Simulation summary

1. GaIn5N6 in P3m1, no. 156: mBJ calculated VBM–CBM gap 0.96 eV
2. NaAs in P4/mmm, no. 123: PBEsol+SOC calculated VBM–CBM gap 0.00 eV
3. LiF2, sheet: HSEsol calculated VBM–CBM gap 0.00 eV
4. ordered Ga0.25Al0.75N in Cm, no. 8: LDA calculated VBM–CBM gap 3.63 eV; vs expt.: Ga0.25Al0.75N (alloy, wurtzite, P63mc): band gap = 5.25 eV (film, 300 K, deep-UV photoluminescence)
5. Ti2TaNbN4 in R3m, no. 160, (0001) in-plane biaxial strain of +1.6%, no out-of-plane cell relaxation: PBEsol calculated VBM–CBM gap 0.00 eV
6. ZB InAs, biaxially strained by -1.5% in the (001) plane: HSE06 calculated VBM–CBM gap 0.46 eV; vs expt.: unstrained InAs (zincblende, F-43m): band gap = 0.36 eV (298 K)
7. β-Si3N4, biaxially strained by -0.5% in the (10-10) plane: PBE0@PBE calculated VBM–CBM gap 6.55 eV; vs expt.: unstrained Si3N4 (amorphous): band gap = 5.0 eV (298 K)
8. Ni4TiGeO8 in F-43m, no. 216, biaxially strained by +2.25% in the (111) plane: HSE03 calculated VBM–CBM gap 3.32 eV
9. ordered Ge0.25Si0.75O2 in Immm, no. 71, uniaxial strain ∥ [010]: -1.5%: HSE06 calculated VBM–CBM gap 6.05 eV
10. fct FePt, biaxially strained by +0.8% in the (001) plane: r2SCAN calculated VBM–CBM gap 0.00 eV
11. TaWTe3S, sheet: rev-vdW-DF2 calculated VBM–CBM gap 0.00 eV
12. HfO2 in P3_121, no. 152: HSE06@PBE calculated VBM–CBM gap 6.03 eV; vs expt.: HfO2 (phase not stated): band gap = 6.0 eV (gate oxide)
13. monoclinic WO3 in P2_1/c, no. 14, +3.6% shear deformation between [010] and [100]: AM05 (remark: doubtful: the cells may differ in a second way, such as a distortion that only some of them made, so their differences needn't come from the stated change) calculated VBM–CBM gap 1.32 eV; vs expt.: unstrained WO3 (monoclinic, P21/c): band gap = 2.8 eV
14. BiSbSe3, sheet: PBE0@PBE calculated VBM–CBM gap 1.63 eV
15. Ag2Ta8O21 in C2/m: HSE06@PBE calculated VBM–CBM gap 4.24 eV
16. RbAu in Pm-3m, no. 221, biaxially strained by +1.5% in the (001) plane: r2SCAN calculated VBM–CBM gap 0.73 eV
17. Sr2HfSnO6 in P4/m, on the lattice of Sr2HfPbO6: TPSS calculated VBM–CBM gap 2.89 eV
18. SbNbCl8 in C2/m, no. 12: vdW-DF-cx calculated VBM–CBM gap 0.00 eV
19. Fe5Co in P-3m1: PBE calculated VBM–CBM gap 0.00 eV
20. Sc2AlN3 in P-3m1, no. 164: GW (G0W0@PBE) calculated VBM–CBM gap 1.34 eV
21. Sb4S2TeSeI4 in Pm, no. 6: HSE06@PBE calculated VBM–CBM gap 1.65 eV
22. Zr2TiC in P63/mmc, -0.8% biaxial strain in the (0001) plane: LDA calculated VBM–CBM gap 0.00 eV
23. YGa2AlN4 in Pm: HSE06@PBE calculated VBM–CBM gap 2.96 eV
24. CdHgTe2 in Pmc21, +3.6% uniaxial strain along [100]: PBEsol+D3(BJ) calculated VBM–CBM gap 0.00 eV
25. InGaAlSb3 in P3m1: r2SCAN calculated VBM–CBM gap 0.19 eV
26. Na2TaNbO6 in P4/m, no. 83: HSE06@PBE calculated VBM–CBM gap 3.77 eV
27. D019 Ti3Ga in P6_3/mmc, no. 194, uniaxial strain ∥ [11-20]: +1.5%: r2SCAN+rVV10 calculated VBM–CBM gap 0.00 eV
28. Zn3GeO4 in R3m, +1% biaxial strain in the (0001) plane: HSE06 calculated VBM–CBM gap 1.27 eV
29. Ba2CoMoO6 in Fm-3m, no. 225, under 10 GPa pressure: SCAN calculated VBM–CBM gap 0.00 eV
30. Sc4GeO8 in C2/m, no. 12: PBEsol calculated VBM–CBM gap 3.36 eV
31. GaAlPBi in P1, no. 1: PBE calculated VBM–CBM gap 0.00 eV
32. HfSi2O6 in C2, no. 5: SCAN calculated VBM–CBM gap 5.53 eV